According to DFT-HSE06, cubic rubidium telluride has a calculated energy gap of 2.59 eV. In experiments on Rb2Te (phase not stated), the band gap is 3.3 eV. At the DFT-r2SCAN level, YGa2 in No. 191 (+3.6% (0001) biaxial strain) shows an average DOS within approximately ±0.2 eV of the Fermi level of 0.400 states/eV per atom, an average electron speed at the Fermi level of 6.887 10⁵ m/s, a free-carrier plasma energy averaged over all directions of 5.092 eV, an ab-plane unscreened plasma frequency of 4.847 eV, a ħω_p,c of 5.551 eV and a direction-averaged ρλ of 13.74 10⁻¹⁶ Ω m². At the DFT-PBEsol level, CaMg2Sb2 in No. 164 shows an a of 4.643 Å, a lattice parameter c of 7.464 Å, a calculated density of 3.959 g/cm³, a mean nearest-neighbour distance of 2.920 Å, a min. Sb–1NN distance of 2.843 Å and a largest Sb–ligand distance in the first coordination shell of 3.230 Å. As measured, CaMg2Sb2 (P-3m1) has a = 4.66, c = 7.58 Å (CaAl2Si2 type, trigonal, literature diffraction) and a density of 3.95 g/cm³ (Al2CaSi2 type, direct density measurement). At the DFT (LDA) level, half-Heusler ScNiSb shows an average volume per atom of 17.7 Å3/atom.